ordered MgS0.25Se0.25Te0.5 (No. 139) by PET-OMAD-S (machine-learned potential) → shear modulus (Hill average) 33.25 GPa, Young's modulus (Hill average) 82.94 GPa, highest zone-centre vibration of the computed cell 305.9 cm⁻¹, energy relative to the P4/mmm order -35.97 meV/atom, Poisson's ratio (Hill average) 0.247, longitudinal speed of sound in a polycrystal 4.804 km/s
Fe (Fm-3m) by SevenNet-0 (machine-learned potential) → bulk modulus 36 GPa [measured: Fe (Im-3m): bulk modulus = 160 GPa (approximate)]
AlBiO3 (No. 160), -0.75% axial strain in the [11-20] direction by GGA-PBE → hole mass (harmonic mean over directions) 1.417 m_e, energy relative to the unstrained cell 0.365 meV/atom, uniaxial stress, positive in tension -1.246 GPa
orthorhombic lead dichloride by r²SCAN → longest distance from Pb to its first shell of neighbours 3.124 Å
PbGeSi2O8 (No. 5) by GGA-PBEsol → volume 15.1 Å³ per atom
CdY (No. 221), at the lattice parameters of YZn by WC → mean Fermi velocity 2.529 10⁵ m/s
ordered Sn0.5Si0.5O2 (No. 14), -1.2% (001) biaxial strain by GLLB-SC → mean electron effective mass 0.36 electron masses
Mn2MgSe4 (No. 227) by SevenNet-0 (machine-learned potential) → formation energy -0.62 eV per atom
ordered ZnS0.6Se0.4 (No. 160), +2.4% axial strain in the [1-100] direction by PET-OMat-S (machine-learned potential) → energy relative to the unstrained cell 3.210 meV/atom, uniaxial stress, positive in tension 1.979 GPa
CdNiPt2 (No. 12), (010) in-plane biaxial strain of +1%, no out-of-plane cell relaxation by DFT-LDA (remark: doubtful) → energy relative to the unstrained cell 4.265 meV/atom
RuSnSr2O6 (No. 12) by MACE-MPA-0 (machine-learned potential) → formation energy -2.11 eV per atom
Ni3Pt2Fe3 (No. 47), [100]–[010] shear strain: +4.5% by GGA-PBE → mean distance to the nearest neighbour 2.558 Å, shortest distance from Fe to its first shell of neighbours 2.558 Å, longest distance from Fe to its first shell of neighbours 2.676 Å
ZB indium monophosphide, +2% axial strain in the [111] direction by RPBE → mean electron effective mass 0.03 electron masses [measured: unstrained InP (F-43m): electron mass = 0.078 m_e (298 K)]
PbLi3 (No. 225) by GGA-PBEsol → density of states within about 0.2 eV of the Fermi level 0.320 states/eV per atom, mean Fermi velocity 8.326 10⁵ m/s, shear modulus (Hill average) 18.05 GPa, Young's modulus (Hill average) 44.55 GPa, elastic constant C11 36.98 GPa, elastic constant C12 23.33 GPa
ordered Sn0.75Si0.25 (No. 187) by DFT-LDA → calculated band gap 0.00 eV
ordered In0.5Ga0.5S (No. 23) by r²SCAN → density 4.399 g/cm³, mean distance to the nearest neighbour 2.540 Å, lattice constant a 6.321 Å, lattice constant b 7.677 Å, lattice constant c 7.737 Å, mean distance from the S site to its 2 nearest neighbours 2.394 Å
dilead trioxide (No. 14), +2.4% axial strain in the [100] direction by GGA-PBE → volume 16.5 Å³ per atom [measured: unstrained Pb2O3 (P21/c): volume = 15.28 Å³/atom (diffraction)]
Ge2Sb2Se2Te3 (No. 8) by MACE-MPA-0 (machine-learned potential) → volume 30.3 Å³ per atom
SnIn2MgO6 (No. 187) by MACE-MPA-0 (machine-learned potential) → lowest optical phonon at the zone centre (negative if imaginary) -26.85 cm⁻¹
ordered Hf0.5Zr0.5S2, isolated sheet by GGA-PBEsol → electron affinity 5.31 eV
WZn3N4 (No. 31) by HSE06@PBE → calculated band gap 3.92 eV [measured: band gap = 4.0 eV (powder, diffuse reflectance)]
ordered In0.2Ga0.2Al0.6N (No. 160), +1% (0001) biaxial strain by GGA-PBE → mean electron effective mass 0.20 electron masses
ordered Mg0.5Hg0.25Zn0.25O (No. 99) by r²SCAN (remark: doubtful) → density of states within about 0.2 eV of the Fermi level 0.024 states/eV per atom
GeSiCSn (P3m1) by GGA-PBEsol → lattice constant a 3.687 Å, lattice constant c 18.69 Å, density 5.241 g/cm³, mean distance to the nearest neighbour 2.159 Å